Calculated properties

Sb2CS (R3m, No. 160) by DFT-PBEsol (remark: doubtful; without LO-TO splitting) -> highest zone-center phonon 515 cm⁻¹
LiLaGeP2 (Pmmm) by PET-OMat-S (machine-learned potential) (remark: without LO-TO splitting) -> highest zone-center phonon 341 cm⁻¹
Pb3Si5 (P3m1, No. 156) by PET-MAD-S 1.6 (machine-learned potential) (remark: without LO-TO splitting) -> highest zone-center phonon 499 cm⁻¹
ordered Cd0.75Hg0.25Se (P-43m, No. 215) by Stillinger-Weber (force field) (remark: without LO-TO splitting) -> highest zone-center phonon 252 cm⁻¹
GeSi5 (I-4m2), -1.5% biaxial strain in the (110) plane by GFN1-xTB (tight binding) (remark: without LO-TO splitting) -> highest zone-center phonon 455 cm⁻¹
L12 Pt3Ag, +0.5% biaxial strain in the (110) plane by PET-OMat-S (machine-learned potential) (remark: without LO-TO splitting) -> highest zone-center phonon 187 cm⁻¹
rock-salt scandium mononitride (Fm-3m, No. 225), +3.38% shear strain between [110] and [001] by DFT-PBEsol (remark: without LO-TO splitting) -> highest zone-center phonon 312 cm⁻¹; vs measured: ScN (Fm-3m): highest zone-centre phonon 340.7 cm⁻¹ (film, spectroscopic ellipsometry)
CaCdBr4 (P2/m, No. 10), +3% uniaxial strain along [001], other dimensions held by PBE+D3(BJ) (remark: without LO-TO splitting) -> highest zone-center phonon 222 cm⁻¹
trigonal selenium, +1.6% biaxial strain in the (0001) plane by PBE+D3(BJ) (remark: without LO-TO splitting) -> highest zone-center phonon 206 cm⁻¹; vs measured: unstrained Se (trigonal, P3121): highest zone-centre phonon 233 cm⁻¹ (vibrational spectroscopy)
SnSiGe (Cm), +1.6% biaxial strain in the (100) plane, other dimensions held by SevenNet-l3i5 (machine-learned potential) (remark: without LO-TO splitting) -> highest zone-center phonon 335 cm⁻¹
Mg3Ag2Se4 (P-43m, No. 215) by LAK (remark: without LO-TO splitting) -> highest zone-center phonon 274 cm⁻¹
ordered HfGe0.5Si1.5 (C2, No. 5) by PET-OMat-S (machine-learned potential) (remark: without LO-TO splitting) -> highest zone-center phonon 335 cm⁻¹
1T-titanium diselenide (P-3m1, No. 164), at 4.5 GPa by PBE+D3(BJ) (remark: without LO-TO splitting) -> highest zone-center phonon 339 cm⁻¹
calcium tin oxide (Pm-3m, No. 221), on the lattice of CaTiO3 by WC (remark: without LO-TO splitting) -> highest zone-center phonon 998 cm⁻¹
rhombohedral KNbO3 (R3m) by PET-OMAD-S (machine-learned potential) (remark: without LO-TO splitting) -> highest zone-center phonon 555 cm⁻¹; vs measured: highest zone-centre phonon 600 cm⁻¹ (A1(TO) frequency)
CoCu3 (Cmmm) by MEAM (force field) (remark: without LO-TO splitting) -> highest zone-center phonon 232 cm⁻¹
magnesium phosphide (Pn-3m, No. 224), -1.5% biaxial strain in the (111) plane by DFT-PBE (remark: without LO-TO splitting) -> highest zone-center phonon 389 cm⁻¹
copper(II) stannate (R32, No. 155) by DFT-PBEsol (remark: without LO-TO splitting) -> highest zone-center phonon 619 cm⁻¹
CoCrGe2 (P21, No. 4) by PET-OMat-S (machine-learned potential) (remark: without LO-TO splitting) -> highest zone-center phonon 311 cm⁻¹
ordered Si0.125Ge0.875 (P-43m, No. 215), -2% biaxial strain in the (110) plane by GFN1-xTB (tight binding) (remark: without LO-TO splitting) -> highest zone-center phonon 332 cm⁻¹
ordered Mg0.5Zn0.5O (P3m1, No. 156), +1% biaxial strain in the (0001) plane by DFT-PBEsol (remark: without LO-TO splitting) -> highest zone-center phonon 526 cm⁻¹
ordered PbHf0.5Ti0.5O3 (Pmm2, No. 25) by DFT-PBE (remark: without LO-TO splitting) -> highest zone-center phonon 706 cm⁻¹
antifluorite magnesium plumbide by PW91 (remark: without LO-TO splitting) -> highest zone-center phonon 179 cm⁻¹
ordered GeS0.5Se0.5, two-dimensional structure, +1% uniaxial strain along a shortest lattice vector by DFT-PBEsol (remark: without LO-TO splitting) -> highest zone-center phonon 314 cm⁻¹